Calculated properties

Compound	Symmetry	Case	Functional	Remark	Result	measured
rhombohedral ScGaN2	R-3m	aluminum atom occupying a gallium lattice site (Al_Ga), 1 of 7 replaced	PBE	-	calculated maximum bandgap in the neighbourhood of the Fermi energy 1.390 eV; calculated E_LUMO − E_HOMO 1.390 eV	-
Ge5Si9	R3m	Bi substituting for Ge (site 3 of 5), 6.67% Bi	AM05	-	calculated maximum bandgap in the neighbourhood of the Fermi energy 0.423 eV; calculated E_LUMO − E_HOMO 0.000 eV	-
rhombohedral Ba2LaSbO6	R-3	nitrogen atom occupying an oxygen lattice site (N_O), 1 of 24 replaced	B3LYP	doubtful	calculated maximum bandgap in the neighbourhood of the Fermi energy 2.687 eV	-
Cu2O	Pn-3m	neutral Cu vacancy, 24-atom cell	PBE	-	calculated maximum bandgap in the neighbourhood of the Fermi energy 0.590 eV; calculated E_LUMO − E_HOMO 0.000 eV	undoped Cu2O (cuprite, Pn-3m): band gap 2.06 eV
rhombohedral Ru4GeSi3	R3	-	r²SCAN+rVV10	-	calculated maximum bandgap in the neighbourhood of the Fermi energy 0.295 eV; calculated E_LUMO − E_HOMO 0.295 eV	-
trigonal Cd3HgSTe3	P3m1	-	HSE06	-	calculated maximum bandgap in the neighbourhood of the Fermi energy 0.648 eV; calculated E_LUMO − E_HOMO 0.648 eV	-
MoS2	-	sheet	HSE06	-	calculated maximum bandgap in the neighbourhood of the Fermi energy 2.314 eV; calculated E_LUMO − E_HOMO 2.314 eV	-
geikielite (MgTiO3)	R-3	P substituting for O, 16.7% P	HSE06	doubtful	calculated maximum bandgap in the neighbourhood of the Fermi energy 1.530 eV	undoped MgTiO3 (R-3): band gap 3.7 eV (298 K)
monoclinic GeSi5N8	Pm	-	r²SCAN0	-	calculated maximum bandgap in the neighbourhood of the Fermi energy 6.763 eV; calculated E_LUMO − E_HOMO 6.763 eV	-
hexagonal Cd3Se2Te	P63mc	antimony atom occupying a cadmium lattice site (Sb_Cd) (next to 4 Se), 1 of 18 replaced	RPBE	doubtful: the moment doesn't fit the electron count, so bands are partly filled on this k-mesh	calculated maximum bandgap in the neighbourhood of the Fermi energy 0.617 eV; calculated E_LUMO − E_HOMO 0.000 eV	-
Ge4Si3	Cm	Sn substituting for Ge (site 4 of 8), 1 in 24	r²SCAN	-	calculated maximum bandgap in the neighbourhood of the Fermi energy 0.626 eV; calculated E_LUMO − E_HOMO 0.626 eV	-
hexagonal HfC	P63mc	-	PBE0	-	calculated maximum bandgap in the neighbourhood of the Fermi energy 2.169 eV; calculated E_LUMO − E_HOMO 2.169 eV	-
rhombohedral Mg2TiGeO6	R3	bismuth atom occupying a titanium lattice site (Bi_Ti), 1 of 4 replaced	revPBE	-	calculated maximum bandgap in the neighbourhood of the Fermi energy 1.550 eV; calculated E_LUMO − E_HOMO 0.257 eV	-
orthorhombic LiSi2N3	Cmc21	antimony atom occupying a silicon lattice site (Sb_Si), 1 of 12 replaced	HSE06@PBE	-	calculated maximum bandgap in the neighbourhood of the Fermi energy 2.246 eV; calculated E_LUMO − E_HOMO 1.345 eV; total spin magnetic moment of the cell 1 Bohr magnetons; largest local magnetic moment (spin contribution) 0.151 Bohr magnetons	undoped LiSi2N3 (Cmc21): optical gap 6.4 eV (the energy of exciton creation, at an unstated temperature, by diffuse reflectance)
monoclinic Sc2Ga2SiO8	C2/m	-	HSE06	-	calculated maximum bandgap in the neighbourhood of the Fermi energy 5.206 eV; calculated E_LUMO − E_HOMO 5.206 eV	-
monoclinic In3GaN4	Pm	magnesium atom occupying a gallium lattice site (Mg_Ga), 1 of 4 replaced	r²SCAN	-	calculated maximum bandgap in the neighbourhood of the Fermi energy 0.657 eV; calculated E_LUMO − E_HOMO 0.000 eV	-
B1 ZnO	-	neutral zinc vacancy defect (Vac_Zn), 54-site supercell	HSE06+D3(BJ)-ATM	-	calculated maximum bandgap in the neighbourhood of the Fermi energy 2.721 eV; calculated E_LUMO − E_HOMO 0.000 eV; largest local magnetic moment (spin contribution) 0.151 Bohr magnetons	undoped ZnO (P63mc): band gap 3.2 eV (300 K)
rhombohedral MnSbS3	R-3	neutral sulfur vacancy defect (Vac_S), 30-site supercell	r²SCAN+rVV10	-	calculated maximum bandgap in the neighbourhood of the Fermi energy 0.328 eV; calculated E_LUMO − E_HOMO 0.328 eV	-
orthorhombic Y2Sc5InN8	C222	titanium atom occupying a scandium lattice site (Ti_Sc) (site 2 of 4), dopant: Ti, 20%	mBJ	-	calculated maximum bandgap in the neighbourhood of the Fermi energy 1.135 eV; calculated E_LUMO − E_HOMO 0.000 eV	-
rhombohedral SiC3	R3m	phosphorus atom occupying a carbon lattice site (P_C) (next to 3 C and 1 Si), in-plane biaxial strain of -0.75%, (0001) orientation (pseudocubic {111}), 1-in-21 substitution	PBEsol	-	calculated maximum bandgap in the neighbourhood of the Fermi energy 0.674 eV; calculated E_LUMO − E_HOMO 0.000 eV	-
cubic Cs2SiF6	Fm-3m	germanium atom occupying a silicon lattice site (Ge_Si), 1 of 4 replaced	HSE06@PBE	-	calculated maximum bandgap in the neighbourhood of the Fermi energy 8.965 eV; calculated E_LUMO − E_HOMO 8.965 eV	-
MoSSe	P-6m2	-	HSE06	-	calculated maximum bandgap in the neighbourhood of the Fermi energy 1.170 eV; calculated E_LUMO − E_HOMO 1.170 eV	MoSSe (P3m1): optical gap 1.78 eV (film, 1 layer, 0 K, photoluminescence of the neutral exciton)
In3Ga2Al3N8	P3m1	-	SCAN	-	calculated maximum bandgap in the neighbourhood of the Fermi energy 0.644 eV; calculated E_LUMO − E_HOMO 0.644 eV	-
γ-Si3N4	Fd-3m	indium atom occupying a silicon lattice site (In_Si) (6-fold site), 1 of 12 replaced	HSEsol	-	calculated maximum bandgap in the neighbourhood of the Fermi energy 2.633 eV; calculated E_LUMO − E_HOMO 0.000 eV	undoped Si3N4 (cubic spinel, Fd-3m): band gap 4.8 eV (powder, soft X-ray absorption and emission spectroscopy)
orthorhombic AlGaZnO4	Imma	-	PBE0	-	calculated maximum bandgap in the neighbourhood of the Fermi energy 5.841 eV; calculated E_LUMO − E_HOMO 5.841 eV	-
trigonal GaAlN2	P3m1	zinc atom occupying a gallium lattice site (Zn_Ga) (site 2 of 4), dopant: Zn, 8.33%	PBE	-	calculated maximum bandgap in the neighbourhood of the Fermi energy 2.372 eV; calculated E_LUMO − E_HOMO 0.000 eV	-
tetragonal KLiTe	P4/nmm	sodium atom occupying a potassium lattice site (Na_K), 1 of 8 replaced	HSEsol	-	calculated maximum bandgap in the neighbourhood of the Fermi energy 3.102 eV; calculated E_LUMO − E_HOMO 3.102 eV	-
tetragonal Ge5SiN8	I-4	-	LDA	-	calculated maximum bandgap in the neighbourhood of the Fermi energy 2.478 eV; calculated E_LUMO − E_HOMO 2.478 eV	-
GeSiO4	C2221	Fe substituting for Si, 1 in 4	HSE06	doubtful	calculated maximum bandgap in the neighbourhood of the Fermi energy 2.475 eV	-
K3Ta2NbO9	P4/mmm	Cl substituting for O (site 2 of 4), 1 in 36	AM05	-	calculated maximum bandgap in the neighbourhood of the Fermi energy 1.575 eV; calculated E_LUMO − E_HOMO 0.000 eV	-
rhombohedral Ge3Si3N8	R3	neutral nitrogen vacancy defect (Vac_N) (next to 1 Ge and 2 Si), 28-site supercell	PBEsol	-	calculated maximum bandgap in the neighbourhood of the Fermi energy 1.144 eV; calculated E_LUMO − E_HOMO 0.192 eV	-
rhombohedral Al2PAs	R3m	neutral phosphorus on the aluminum site (P_Al) (next to 3 As and 1 P), 28-site supercell	PBEsol	-	calculated maximum bandgap in the neighbourhood of the Fermi energy 1.047 eV; calculated E_LUMO − E_HOMO 0.056 eV	-